DFT results

compound, symmetry, case, theory, computed electronic band gap [eV], experimental value
Zr4N5, -, "thin film exposing the (100) face, about 11 Å thick", WC, 0.00, -
BaSr2Cu, -, "(11-20) film, about 9 Å thick (on the ordered crystal's own axes)", HSE06, 0.00, -
Fr5Br4I, Immm, "(100) surface, 5.2 Å film", PBEsol, 3.52, -
Sc3RuPt2, P4/mmm, "(110) surface, 7.0 Å film", HSEsol, 0.00, -
NbMoN, P4/nmm, -, LDA, 0.00, -
Ta2VO6, P-31m, -, PBEsol+U, 1.16, -
2H-WTe2, -, "two-dimensional (2D) nanosheet, 2 layers", rev-vdW-DF2, 1.02, "WTe2 (6-layer polytype, Pmn21): band gap = 0.03 eV (film, doped, 2 layers, 10 K, ARPES)"
(110)-oriented Y3PdZn2 surface, P4/mmm, 7.5 Å film, HSE06, 0.00, -
Ni2InSn3, P42/mcm, -, BEEF-vdW, 0.00, -
(110)-oriented InBN2 surface, I-42d, 9.5 Å film, HSE06, 1.95, -
Ag2CuAl4, Cm, -, r2SCAN, 0.00, -
(100)-oriented Na2UO4 surface, Pbam, 11.4 Å film, HISS+SOC, 4.15, -